Benchmark for TlSmW2O8 (C2/c)

Volume. Experiment gives 13.82 Å³/atom (diffraction). Calculations give 13.82 Å³/atom with hybrid DFT (HSE06), 13.72 Å³/atom with DFT (r2SCAN) and 13.51 Å³/atom with r2SCAN+rVV10.